First-principles data

At the r2SCAN level, Sc₂ZrCu (space group Cmcm) shows a formation energy from the elements of -0.10 eV per atom. At the r2SCAN level, CdFe₂Te₄ (space group Pmn2₁) shows a formation energy from the elements of -0.15 eV per atom. At the r2SCAN level, ScPt (space group R-3m) shows a formation energy from the elements of -1.01 eV per atom. In the lab, ScPt (Pm-3m) shows a formation enthalpy of -209.6 kJ/mol. According to r2SCAN, ScTa₃N₆ (space group C2) has a formation energy from the elements of -1.37 eV per atom. According to r2SCAN, Ru₂HfGe (space group Fm-3m) has a formation energy from the elements of -0.69 eV per atom. According to r2SCAN, PrNiSb (space group F-43m) has a formation energy from the elements of -0.91 eV per atom. At the r2SCAN level, LaAlSi₂ (space group P-6m2) shows a formation energy from the elements of -0.43 eV per atom. At the r2SCAN level, MnFeRu₄Sn₂ (space group P4/mmm) shows a formation energy from the elements of -0.15 eV per atom. According to r2SCAN+rVV10, Y2GaP3 (space group Imm2) has a formation energy from the elements of -1.40 eV per atom. According to r2SCAN, Ba₆SrBr₁₄ (space group R-3) has a formation energy from the elements of -2.52 eV per atom. According to r2SCAN, InGe₃N₅ (space group Cc) has a formation energy from the elements of 0.04 eV per atom. According to r2SCAN+rVV10, BeAs₂O₆ (space group C2) has a formation energy from the elements of -1.68 eV per atom. At the r2SCAN level, vanadium phosphide (VP) (space group I4₁md) shows a formation energy from the elements of -0.89 eV per atom. Experimentally, VP (P63/mmc) has a formation enthalpy of -255.2 kJ/mol, or -1.322 eV/atom (298 K). At the r2SCAN level, Na₂Mg₃Pb₂ (space group P2₁/m) shows a formation energy from the elements of -0.20 eV per atom. At the r2SCAN level, GdCo₂Ga₂ (space group I4/mmm) shows a formation energy from the elements of -0.32 eV per atom. According to HSE06, Mg3BeO4 (space group P1) has a formation energy from the elements of -2.77 eV per atom. At the r2SCAN level, Ba₄Mn₂TiSbO₁₁ (space group I4₁md) shows a formation energy from the elements of -2.70 eV per atom. At the PBEsol level, TcFeCo2 (space group Cmcm) shows a formation energy from the elements of -0.03 eV per atom. According to optB86b-vdW, K₂CuP (space group Cmcm) has a formation energy from the elements of -0.40 eV per atom. At the r2SCAN+rVV10 level, HfInBiSe (space group P-3m1) shows a formation energy from the elements of -0.41 eV per atom. According to r2SCAN, Ti₃SnN (space group Pm-3m) has a formation energy from the elements of -0.98 eV per atom. According to r2SCAN+rVV10, Ga₂O₂(SeO₃) (space group C2/m) has a formation energy from the elements of -1.62 eV per atom. According to HSE06, MgBe₃TiB₃P₃O₁₈ (space group P-6c2) has a formation energy from the elements of -2.61 eV per atom. At the r2SCAN level, TiNbFe2Ru2Sn2 (space group P-4m2) shows a formation energy from the elements of -0.25 eV per atom.